In2TeP (Imma)
functional: PBEsol+D3(BJ)
computed band gap: 0.00 eV

BiCs2PO4 (C2)
functional: PBEsol
volume: 22.5 Å³/atom

CoIr (R-3m), (0001) biaxial strain, ε = +1%
functional: PBEsol
volume: 12.6 Å³/atom

Al4CuIr (I422)
functional: PET-OMat-S (machine-learned potential)
lowest optical phonon at the zone centre (negative if imaginary): 114.3 cm⁻¹

Al2NP (P3m1)
functional: AM05
bulk modulus: 116 GPa

Co3Li4OF8 (Cm)
functional: r2SCAN
largest spin moment on one atom: 2.622 μB

AlGaN2 (R3m)
functional: PBE
volume: 11.2 Å³/atom

Si2GeO6 (C222), (100) biaxial strain, ε = -2%
functional: PBE+D3(BJ)
computed band gap: 4.73 eV

MgSrBaTeO6 (F-43m)
functional: r2SCAN
formation energy: -2.55 eV/atom

SrAs2O6 (P-31m)
functional: PBE
hole mass (harmonic mean over directions): 3.136 m_e

IrPd2Au3 (C2/m), -2.4% biaxial strain in the (100) plane
functional: PBE
computed band gap: 0.00 eV

VHf2 (P-6m2)
functional: SevenNet-0 (machine-learned potential)
shear modulus (Hill average): 20.50 GPa
Young's modulus (Hill average): 57.77 GPa
elastic constant C11: 135.8 GPa
elastic constant C12: 99.09 GPa
elastic constant C13: 79.64 GPa
elastic constant C33: 163.8 GPa

GaIn5Se6, 2D sheet, isotropic in-plane strain of +1%
functional: PBEsol
mean distance to the nearest neighbour: 2.599 Å
height between the outermost atoms: 5.375 Å
shortest distance from Ga to its first shell of neighbours: 2.478 Å
longest distance from Ga to its first shell of neighbours: 2.616 Å

Hf2ZrBa3O9 (P4/mmm), (001) biaxial strain, ε = -0.5%
functional: PBE
remark: doubtful
hole mass (harmonic mean over directions): 1.181 m_e

kochkarite (Bi4PbTe7), under an applied pressure of 4 GPa
functional: GLLB-SC
computed smallest direct gap: 0.658 eV
expt.: Bi4PbTe7 (P-3m1) at ambient pressure: band gap = 0.2 eV

zircon-type gadolinium(III) arsenate
functional: PBE+U
lattice constant a: 7.251 Å
lattice constant c: 6.431 Å
expt.: a = 7.138, c = 6.353 Å (zircon)

β-trisilicon tetranitride
functional: GFN1-xTB (tight binding)
computed band gap: 4.86 eV
expt.: Si3N4 (amorphous): band gap = 4.8 eV (photoelectron spectroscopy)

tetragonal lead(II) titanate, (001) plane strained biaxially by +2%, remaining dimensions unchanged
functional: PBEsol
remark: doubtful
mean electron effective mass: 0.84 m_e

Ga4SeS3 (P3m1)
functional: PBE+D3(BJ)
hole mass (harmonic mean over directions): 0.349 m_e

TiNiLa2O6 (P4/mmm)
functional: PBEsol
volume: 11.5 Å³/atom

TaTi2PdSi4 (Pmmm)
functional: PET-OMat-S (machine-learned potential)
volume: 15.0 Å³/atom

LiNiOS (R3m), at 8 GPa
functional: PBEsol
volume: 10.1 Å³/atom

wurtzite mercury(II) telluride (P63mc), (11-20) plane strained biaxially by +2.4%, remaining dimensions unchanged
functional: Stillinger-Weber (force field)
energy relative to the unstrained cell: 11.09 meV/atom
mean in-plane stress, positive in tension: 2.104 GPa

PdNi3Si4 (Pm), +2% biaxial strain in the (100) plane
functional: GFN1-xTB (tight binding)
remark: doubtful: it relaxed to a cell whose proportions differ from the given one's by over 8%
volume: 14.7 Å³/atom

SnGeN2 (Ima2), (001) plane strained biaxially by -2.25%, remaining dimensions unchanged
functional: PBEsol
mean electron effective mass: 0.25 m_e

TiZrBa2O6 (P4mm), (110) biaxial strain, ε = -1%
functional: rev-vdW-DF2
computed band gap: 2.39 eV
expt.: unstrained TiZrBa2O6 (alloy, Pm-3m): band gap = 3.3 eV (diffuse reflectance)

GdTlMo2O8 (P4/nnc)
functional: PBE+U
net magnetic moment: 0.58 μB/atom

AlGaInP3 (P3m1)
functional: HSE03
computed smallest direct gap: 1.805 eV

TiZrN2 (P4/mmm), [001] axis strained uniaxially by +1%
functional: optB88-vdW
volume: 11.1 Å³/atom

VHfSe4, 2D sheet, isotropic in-plane strain of +1%
functional: PBEsol
density of states within about 0.2 eV of the Fermi level: 0.469 states/eV per atom
spin polarisation near the Fermi level: 78.16 %
largest spin moment on one atom: 1.177 μB
energy relative to the unstrained cell: 1.664 meV/atom
mean in-plane stress, positive in tension: 0.778 N/m

hexagonal barium zirconium selenide (P63/mmc), under an applied pressure of 2 GPa
functional: PBE
lowest optical phonon at the zone centre (negative if imaginary): -38.92 cm⁻¹

WSnO5 (I4mm), under an applied pressure of 20 GPa
functional: PBEsol
volume: 14.7 Å³/atom